{"formula": "trigonal Au3Ag7Zn", "sg": "P3", "xc": "r2SCAN", "cell length a [Å]": 5.757, "unit-cell edge length c [Å]": 6.888}
{"formula": "wolframite-type FeVO4", "case": "(001)-oriented surface, 4.8 Å thick film", "xc": "TASK", "remark": "not the ground state", "net magnetic moment μ [μ_B/atom]": 0.83}
{"formula": "monoclinic Zr2TiSn2Se10", "sg": "C2/m", "case": "atomically thin sheet, number of layers: 1", "xc": "rVV10", "ionization energy [eV]": 5.80}
{"formula": "trigonal HfMn8Al3", "sg": "P3m1", "case": "indium replacing aluminum (next to 3 Al, 1 Hf and 12 Mn), 1-in-9 replacement", "xc": "PET-OMat-S (machine-learned potential)", "substitution energy E_sub [eV]": 1.22}
{"formula": "NaCuF3", "sg": "Pnma", "case": "(001) surface, 5.4 Å film", "xc": "PBEsol", "maximum site-projected spin moment [Bohr magnetons]": 0.560}
{"formula": "triclinic CsRbHg3Sn2S8", "sg": "P1", "xc": "LDA", "remark": "doubtful", "harmonic average of the effective mass of holes over crystal directions [mₑ]": 1.319}
{"formula": "orthorhombic Au7AgIn6Sn2", "sg": "Pmm2", "case": "neutral gold antisite on the indium site (site 4 of 4), 32 atoms per supercell, pure elements as reference", "xc": "HSE06", "remark": "doubtful: it includes the strain energy of another functional's geometry", "defect formation energy [eV]": 0.74}
{"formula": "trigonal MgPb2S2Se", "sg": "P3m1", "case": "(11-20)-oriented surface, 10.1 Å thick film", "xc": "HSE06", "average nearest-neighbour interatomic distance [Å]": 2.635, "film thickness (nucleus to nucleus) [Å]": 8.836, "minimum atomic pair distance r_min [Å]": 2.452}
{"formula": "monoclinic InAlSe2", "sg": "C2/c", "xc": "HSE06", "calculated bandgap [eV]": 0.96}
{"formula": "tetragonal FeCo2Ga", "sg": "P4/mmm", "case": "neutral gallium-site vacancy, 32 atoms per supercell", "xc": "r2SCAN", "density of states within about 0.4 eV of the Fermi energy [states/eV per atom]": 0.518, "spin polarisation of the electronic states near the Fermi level [%]": -38.45, "total spin magnetic moment of the cell [Bohr magnetons]": 46.76, "maximum site-projected spin moment [Bohr magnetons]": 3.055}
{"formula": "monoclinic TiSn2TaS8", "sg": "P2/m", "case": "atomically thin sheet, number of layers: 1", "xc": "rVV10", "remark": "doubtful: the cells may differ in a second way, such as a distortion that only some of them made, so their differences needn't come from the stated change", "work function [eV]": 5.90}
{"formula": "Sn3Ge2SiN8", "sg": "R3m", "case": "C substituting for N (site 1 of 4), 1 in 32", "xc": "AM05", "calculated width of the largest electronic gap close to EF [eV]": 0.390, "calculated HOMO-LUMO gap [eV]": 0.000}
{"formula": "hexagonal K2AgAuTe2", "sg": "P-6m2", "case": "(11-20)-oriented surface, 4.7 Å thick film", "xc": "PBEsol", "specific surface energy [J m-2]": 0.32}
{"formula": "Na4CdAs2", "sg": "R-3m", "case": "(11-20) surface, 12.8 Å film", "xc": "PBEsol", "ionization energy [eV]": 3.65}
{"formula": "monoclinic Sc2S3", "sg": "C2/c", "case": "(010)-oriented surface, 10.8 Å thick film", "xc": "r2SCAN+D3(BJ)", "specific surface energy [J m-2]": 0.70}
{"formula": "orthorhombic WAlO4", "sg": "Cmmm", "case": "(010)-oriented surface, 13.3 Å thick film", "xc": "r2SCAN+rVV10", "specific surface energy [J m-2]": 1.21}
{"formula": "V3SiC", "sg": "Pnma", "xc": "HSE06", "remark": "doubtful: it includes the strain energy of another functional's geometry", "formation enthalpy [eV/atom]": -0.73}
{"formula": "orthorhombic Co2C", "sg": "Pnnm", "xc": "HISS", "atomic volume [Å³/atom]": 8.5, "measured": "volume 9.38 Å³/atom (diffraction)"}
{"formula": "rhombohedral ZrNi3S3", "sg": "R-3", "case": "palladium replacing nickel, 1-in-12 replacement", "xc": "r2SCAN", "density of states within about 0.4 eV of the Fermi energy [states/eV per atom]": 0.573, "spin polarisation of the electronic states near the Fermi level [%]": -28.84, "total spin magnetic moment of the cell [Bohr magnetons]": 5.87, "maximum site-projected spin moment [Bohr magnetons]": 0.487}
{"formula": "tetragonal Ga2Se2Te", "sg": "I41md", "case": "lead replacing gallium, 1-in-12 replacement", "xc": "PET-OMat-S (machine-learned potential)", "substitution energy E_sub [eV]": 1.19}
{"formula": "monoclinic Bi3Te2Se2", "sg": "C2/m", "case": "(110)-oriented surface, 8.3 Å thick film", "xc": "r2SCAN", "average nearest-neighbour interatomic distance [Å]": 2.829, "film thickness (nucleus to nucleus) [Å]": 6.818, "minimum atomic pair distance r_min [Å]": 2.686}
{"formula": "tetragonal MnGaGe", "sg": "P4/nmm", "case": "indium replacing gallium, 1-in-8 replacement", "xc": "MACE-MPA-0 (machine-learned potential)", "substitution energy E_sub [eV]": 0.76}
{"formula": "rhombohedral Co3Al3Si", "sg": "R-3m", "case": "neutral interstitial silicon, 28 atoms per supercell", "xc": "r2SCAN+rVV10", "remark": "doubtful", "total spin magnetic moment of the cell [Bohr magnetons]": 6.36}
{"formula": "tetragonal Nb2VSi2", "sg": "P4/mbm", "case": "neutral silicon-site vacancy, 30 atoms per supercell", "xc": "r2SCAN+SOC", "density of states within about 0.4 eV of the Fermi energy [states/eV per atom]": 0.581}